Computed values

* Hf2Sn2S7Se (Cm): PBEsol (remark: doubtful: the gap is so narrow that the bands may be inverted) mean electron effective mass 0.42 electron masses
* diamond-cubic germanium: GFN1-xTB (tight binding) (remark: without LO-TO splitting) highest zone-center phonon frequency 227 cm⁻¹ [experiment: highest zone-centre phonon = 300.7 cm⁻¹ (diamond, single crystal, 298 K, Raman scattering)]
* BaPbSn2O6 (P4/mmm), -3% uniaxial deformation along [110]: HSE06@PBE theoretical smallest direct gap 3.097 eV
* beta-silicon nitride (P6_3/m), P = 5 GPa: PBEsol change in volume -1.967 %
* MgZnCl4 (P-4m2), -2% uniaxial strain along [110]: HSE06@PBE theoretical smallest direct gap 5.639 eV
* ScBa2BiO6 (P4/mmm): HSE06 theoretical smallest direct gap 0.586 eV
* Ag2Se (Cmce): PBEsol density of states within about 0.4 eV of the Fermi level 0.111 states/eV per atom, energy relative to the Cmcm structure 8.51 meV/atom
* HfTaSe4, sheet: PBEsol+SOC density of states within about 0.2 eV of the Fermi level 0.395 states/eV per atom
* HfSn2SiO8 (P3m1): PBEsol volume 25.6 Å³ per atom
* Ba2TiSnO6 (Pmm2), (100) plane strained biaxially by -2.4%: MACE-MPA-0 (machine-learned potential) energy relative to the unstrained cell 13.29 meV/atom, mean in-plane stress, positive in tension -6.787 GPa
* SbInS2 (P-6m2): HSE03 theoretical band gap 0.00 eV
* TaNbW2Se8 (Pmm2), -3.6% biaxial strain parallel to (010), zero out-of-plane strain: PBE+D3(BJ) theoretical band gap 0.00 eV
* TiNbS4 (Cmmm): PET-OMat-S (machine-learned potential) lowest optical phonon at the zone centre (negative if imaginary) 57.64 cm⁻¹
* YScGaN3 (P3m1): B3LYP theoretical band gap 2.38 eV
* α-germanium telluride (R3m), +2.4% uniaxial deformation along [0001]: RPBE theoretical band gap 0.60 eV [experiment: unstrained GeTe (distorted rock salt, R3m): band gap = 0.6 eV]
* WMoN2 (P3m1), (0001) plane strained biaxially by -2%: RPBE density of states within about 0.2 eV of the Fermi level 0.350 states/eV per atom
* VNbO4 (Cmmm), (001) plane strained biaxially by +0.5%: PBEsol density of states within about 0.2 eV of the Fermi level 0.545 states/eV per atom, spin polarisation near the Fermi level 81.52 %, largest spin moment on one atom 1.470 μB, energy relative to the unstrained cell 0.491 meV/atom, mean in-plane stress, positive in tension 1.859 GPa
* Ga2InB3As6 (P3m1): PBE+D2 density of states within about 0.4 eV of the Fermi level 0.392 states/eV per atom
* indium nitride (F-43m), +3% biaxial strain parallel to (111), zero out-of-plane strain: PET-MAD-S 1.6 (machine-learned potential) energy relative to the unstrained cell 27.54 meV/atom, mean in-plane stress, positive in tension 8.754 GPa
* CeCuBi (F-43m): PET-OMat-S (machine-learned potential) formation energy -0.40 eV per atom
* tantalum arsenide (I4_1md), (001) plane strained biaxially by -0.8%: PBEsol energy relative to the unstrained cell 2.216 meV/atom, mean in-plane stress, positive in tension -2.694 GPa
* Li2AuSb (F-43m): MACE-MPA-0 (machine-learned potential) volume 18.0 Å³ per atom [experiment: volume = 16.71 Å³/atom (diffraction)]
* PbSi5Ge6 (Cm): SevenNet-l3i5 (machine-learned potential) volume 23.4 Å³ per atom
* Sc2GeSnO7 (Cm): MACE-MPA-0 (machine-learned potential) formation energy -2.62 eV per atom